Simulation summary

## CdSrF4 (space group P4/nmm)
PBE0 results
theoretical E_g: 6.7 eV

## NbBa2ScO6 (space group P4/mmm)
PBE results
atomic volume: 14 Å³/atom

## ZnHgS2 (space group R3m), keeping the HgZnSe2 lattice
PET-OMAD-S (machine-learned potential) results
remark: without LO-TO splitting
top zone-centre optical mode: 259 cm^-1

## In2Pb2Se5 (space group P-3m1), keeping the Pb2Bi2Se5 lattice
rev-vdW-DF2 results
remark: without LO-TO splitting
top zone-centre optical mode: 170 cm^-1

## Ga4Te2SeS (space group P3m1)
SevenNet-l3i5+D3(BJ) (machine-learned potential) results
formation energy from the elements: -0.4 eV per atom

## InAlGaScO6 (space group R3), ε = +1.5% along [0001], all other strain components zero
LDA results
strain energy E_s: 2.201 meV per atom
uniaxial stress (tension positive): 4.508 GPa

## ScIn3O6 (space group R3)
PBEsol results
m_e*: 0.26 m_0

## CuAu-ordered GaInP2 (space group P-4m2), +2.4% biaxial strain in the (001) plane, other dimensions held
PBEsol results
remark: doubtful
static k value: 15

## BaSrZr2O6 (space group Fm-3m)
MACE-MPA-0+D3(BJ) (machine-learned potential) results
Voigt–Reuss–Hill shear modulus: 90.05 GPa
Young's modulus E in the Hill approximation: 227.3 GPa
C11: 316.1 GPa
C12: 80.66 GPa
C44: 75.21 GPa
Voigt-Reuss-Hill Poisson ratio ν_VRH: 0.262

## fergusonite NbLaO4 (space group C2/c), -1.5% equibiaxial strain in (001)
PBEsol results
strain energy E_s: 3.365 meV per atom
mean in-plane stress (negative in compression): -2.571 GPa

## Sb2Si3O9 (space group P6_3/m)
MACE-MPA-0+D3(BJ) (machine-learned potential) results
atomic volume: 14 Å³/atom

## palmierite-type V2Sr3O8, +1.2% uniaxial strain parallel to [0001]
vdW-DF results
m_e*: 2.32 m_0

## Ti3ZrO8 (space group Cm), -3% equibiaxial strain in (100)
PBE results
remark: doubtful
direction-averaged hole mass m_h (harmonic mean): 3.928 m_0

## hcp Mg, at 1.5 GPa
PW91 results
atomic volume: 22 Å³/atom
lab value: Mg (P63/mmc) at ambient pressure: volume = 23.79 Å³/atom (diffraction)

## W2S3Se (space group Cm)
HSE06 results
theoretical E_g: 1.4 eV

## BiSbGa2Te6, nanosheet, +6% in-plane biaxial strain
PBE results
mean nearest-neighbour (NN) spacing: 2.753 Å
thickness t measured between outermost atomic centres: 8.446 Å
smallest first-neighbour distance of bismuth: 3.028 Å
largest Bi–ligand distance in the first coordination shell: 3.377 Å

## Zn2AsI (space group R3m)
r2SCAN+D3(BJ) results
m_e*: 0.15 m_0

## GaTlCo4Fe2 (space group R-3m)
PET-OMat-S (machine-learned potential) results
formation energy from the elements: 0.1 eV per atom

## wurtzite AlAs (space group P63mc), -3% biaxial strain in the (0001) plane
GW (G₀W₀@PBE) results
theoretical E_g (direct): 2.908 eV
lab value: unstrained AlAs (zincblende, F-43m): smallest direct gap = 3.03 eV (300 K, excitonic gap, high impurity content, photoluminescence)

## VTaS5 (space group Pm)
SCAN results
remark: doubtful: it includes the strain energy of another functional's geometry
formation energy from the elements: -0.6 eV per atom

## InYN2 (space group Cm)
PBE results
remark: doubtful: it includes the strain energy of another functional's geometry
formation energy from the elements: -0.7 eV per atom

## SiO2 (space group C2)
PBE results
m_e*: 0.58 m_0
lab value: SiO2 (amorphous): electron mass = 0.5 m_e (film, tunnelling effective mass, thermally grown thin oxide, Fowler-Nordheim tunnelling)

## Al2In2As2SbP (space group Pm)
PBE results
theoretical E_g (direct): 0.318 eV

## HfAsI (space group P3m1), -1% equibiaxial strain in (0001)
PBE+D3(BJ) results
static k value: 21

## NiNb2Ti5Si8 (space group Pm), -1% equibiaxial strain in (001)
r²SCAN results
atomic volume: 15 Å³/atom

## PdSe2 (space group Pa-3), +3% biaxial strain in the (010) plane
r²SCAN results
D(E) averaged from about 0.4 eV below to about 0.4 eV above E_F: 0.552 states/eV per atom

## Nb2CN (space group P4/nmm), +1.5% uniaxial strain parallel to [001]
PBE results
D(E) averaged from about 0.2 eV below to about 0.2 eV above E_F: 0.437 states/eV per atom
strain energy E_s: 3.996 meV per atom
uniaxial stress (tension positive): 7.781 GPa

## NbTaPdSe6 (space group Cm)
r2SCAN+rVV10 results
a-axis lattice constant: 12.61 Å
unit-cell edge length b: 3.382 Å
lattice constant c: 10.48 Å
calculated density: 7.084 g/cm³
mean nearest-neighbour (NN) spacing: 2.527 Å
interaxial angle β in the conventional cell: 116.5 deg

## CaFeSiO4 (space group Pnma)
PBE+U results
formation energy from the elements: -2.9 eV per atom

## SnZnO3 (space group R32), at 2.5 GPa
PBEsol results
direction-averaged hole mass m_h (harmonic mean): 1.641 m_0

## SnSiO4 (space group Cmmm), -0.5% biaxial strain in the (001) plane
rigid-ion Morse (force field) results
remark: without LO-TO splitting
top zone-centre optical mode: 950 cm^-1

## ZrHf2S5Te (space group P3m1)
LDA results
D(E) averaged from about 0.2 eV below to about 0.2 eV above E_F: 0.165 states/eV per atom